DFT (PBE) predicts that ordered Hf0.5Zr0.5O2 (P-4m2, No. 115) has a mean atomic volume of 11.4 Å3/atom. HSE06@PBE predicts that quartz (SiO2) (P3121, No. 152) (ε_biax = +2.25% in the (0001) plane, all other strains zero) has a calculated min. direct gap of 7.858 eV. As measured, unstrained SiO2 (P42/mnm) has an optical gap of 8.75 eV (single crystal, 290 K, optical absorption threshold). rigid-ion Morse (force field) gives the scandium aluminum oxide ScAl3O6 (P-3m1, No. 164) (biaxial ε∥ = -3%, (0001) plane) a ΔE vs. the undeformed cell of 24.54 meV atom⁻¹ and a mean in-plane stress σ∥ (positive = tensile) of -14.55 GPa. SevenNet-l3i5 (machine-learned potential) gives PtPdNi2Ge4 (Pm) a bulk modulus of 140 GPa. SevenNet-l3i5+D3(BJ) (machine-learned potential) gives A-type La2O3 ([0001] axis strained uniaxially by -1%) a mean atomic volume of 16.1 Å3/atom. In experiments on unstrained La2O3 (Ia-3), the volume is 18.62 Å³/atom (diffraction). optB88-vdW predicts that HgPNI2 (Amm2, No. 38) (4 GPa) (remark: doubtful: the k-points may have missed a band edge, or a crossing of bands) has a conduction-band effective mass of 0.73 m_0. DFT (PBEsol) gives ordered AlP0.25Sb0.5As0.25 (Pm, No. 6) a longitudinal sound speed in the polycrystalline material of 5.414 km/s, a polycrystalline transverse sound velocity of 3.029 km/s and a Debye characteristic temperature from elastic data of 342.4 K. DFT (PBEsol) predicts that cubic SrTiO3 (Pm-3m) (at 4 GPa) (remark: without LO-TO splitting) has a top zone-centre optical mode of 558 cm-1. Experimentally, SrTiO3 (cubic perovskite, Pm-3m) at ambient pressure has a highest zone-centre phonon of 544 cm⁻¹ (single crystal, 300 K, infrared ellipsometry). r2SCAN meta-GGA gives matlockite-type BaFBr a D_calc of 5.144 g/cm^3, an average distance from each atom to its closest neighbor of 2.917 Å, a lattice parameter a of 4.522 Å and a mean Br-site bond distance (CN = 9) of 3.429 Å. In the lab, it shows a density of 4.96 g/cm³ (tetragonal) and a = 4.503, c = 7.435 Å (PbFCl type). GW (G₀W₀@PBE) gives Al3PAsSb (Cm) (+1.5% biaxial strain in the (001) plane) a calculated VBM–CBM gap of 1.58 eV. PBE+D3(BJ) gives BaSrO20 (P422) (-1% uniaxial strain along [110]) a calculated VBM–CBM gap of 0.00 eV. GFN1-xTB (tight binding) predicts that CuPt-ordered GaP0.5As0.5 ([0001] axis strained uniaxially by +3%) has a lowest zone-center optical phonon frequency (negative if imaginary) of 62.09 cm-1. DFT (PBE) gives ordered In0.5GaAl0.5O3 (R3, No. 146) (biaxial ε∥ = -1.5%, (0001) plane) a conduction-band effective mass of 0.25 m_0. DFT-LDA gives SiC (Pmm2, No. 25) (biaxial ε∥ = +3%, (100) plane) a mean density of states in a window of roughly ±0.4 eV centred on EF of 0.149 states/eV per atom. DFT (PBE) gives the magnesium cadmium zinc oxide Mg2CdZn3O6 (P3m1, No. 156) (biaxial ε∥ = -1%, (11-20) plane) a mean atomic volume of 10.4 Å3/atom. LAK gives Ta2Nb2AsP3 (C2) (remark: doubtful: it includes the strain energy of another functional's geometry) a formation energy from the elements of -0.85 eV per atom. DFT (PBEsol) gives the indium gallium aluminum nitride InGaAl4N6 (P3m1, No. 156) (biaxial ε∥ = -0.75%, (0001) plane) an out-of-plane strain normal to (0001) of 0.412 %. GLLB-SC gives ordered W0.5Mo0.5Se2 (P-6m2, No. 187) (ε_biax = +2.4% in the (0001) plane, all other strains zero) a calculated VBM–CBM gap of 1.06 eV. Experiment gives W0.5Mo0.5Se2 (monolayer, P63/mmc) an optical gap of 1.65 eV (monolayer, 12 K, photoluminescence). r2SCAN meta-GGA gives AgGaO2 (I-42d) a D_calc of 6.395 g/cm^3, an average distance from each atom to its closest neighbor of 1.983 Å, a lattice parameter a of 5.119 Å, a c lattice constant of 8.308 Å and a mean O-site bond distance (CN = 4) of 2.116 Å. DFT (PBE) gives Si (C2/m, No. 12) (remark: without LO-TO splitting) a top zone-centre optical mode of 525 cm-1. When Si (Fd-3m) is measured, the highest zone-centre phonon is 520 cm⁻¹ (Raman scattering). DFT (PBEsol) gives the barium yttrium manganese oxide BaYMn2O5 (P4/mmm, No. 123) (ferromagnetic (001) planes stacked antiferromagnetically) a D_calc of 6.201 g/cm^3 and an average distance from each atom to its closest neighbor of 2.107 Å. PET-OMat-S (machine-learned potential) predicts that MnSeTe (P21/c, No. 14) (+2.4% strain along [001], no Poisson relaxation) has a ΔE vs. the undeformed cell of 5.369 meV atom⁻¹ and a uniaxial stress (+ tensile, − compressive) of 3.439 GPa. DFT (PBE) predicts that SnCSe4 (C2) (at 7.5 GPa) has a mean density of states in a window of roughly ±0.4 eV centred on EF of 0.394 states/eV per atom. PW91 gives Li2ZnTiH8 (P-1) (+3% uniaxial strain along [001]) a calculated VBM–CBM gap of 1.26 eV. DFT (PBE) gives intermetallic Ag2CuSn (Pmm2, No. 25) (5 GPa) a longest center-to-vertex distance in the Ag coordination polyhedron of 2.981 Å and a volume change of -4.970 %. DFT (PBE) gives Ru4GeSn (P-6) a mean atomic volume of 15.7 Å3/atom. r2SCAN meta-GGA gives ordered Na0.5Li0.5H (P4/mmm, No. 123) (biaxial ε∥ = -2%, (001) plane) a conduction-band effective mass of 0.47 m_0. MACE-MPA-0 (machine-learned potential) predicts that TiNiSi2 (P4/mmm) has a mean atomic volume of 12.5 Å3/atom. DFT (PBEsol) predicts that ordered Ge1.5Si1.5N4 (R3, No. 146) (ε_biax = +2% in the (10-10) plane, all other strains zero) has a conduction-band effective mass of 0.32 m_0. DFT (PBE) predicts that the manganese molybdenum germanide MnMoGe2 (P21, No. 4) has a lattice parameter a of 4.934 Å, a lattice constant b of 4.882 Å, a c lattice constant of 4.946 Å, a D_calc of 8.258 g/cm^3, an average distance from each atom to its closest neighbor of 2.495 Å and an angle between the a and c axes of the conventional cell of 90.76 °. PET-OMat-S (machine-learned potential) predicts that ordered MgS0.4Se0.4Te0.2 (I-4m2, No. 119) has a bulk modulus of 45 GPa. MACE-MPA-0 (machine-learned potential) predicts that HfZr2NbO8 (I-4) (-1% uniaxial strain along [001]) has a ΔE vs. the undeformed cell of 1.064 meV atom⁻¹ and a uniaxial stress (+ tensile, − compressive) of -3.014 GPa.